Computed values

| crystal | symmetry | case | functional | result | measured |
|---|---|---|---|---|---|
| orthorhombic Sr2SnS3F2 | Pnma | - | PBE+D3 | lattice constant a 5.922 Å; lattice constant b 18.948 Å; lattice constant c 5.906 Å | a = 5.936, b = 18.842, c = 5.949 Å (diffraction, on the paper's own axes) |
| monoclinic K3Cr2P3S12 | P2_1/c | on the r2SCAN+rVV10 structure | r²SCAN0 | calculated least direct gap 4.06 eV | - |
| alpha-NiS | P63/mmc | - | DFT (LDA) | magnetic moment 0.0 μB per atom | - |
| LuNiSi3 | Cmmm | - | BEEF-vdW | longitudinal speed of sound 5.93 km/s; transverse speed of sound 3.52 km/s; Debye temperature 461 K | - |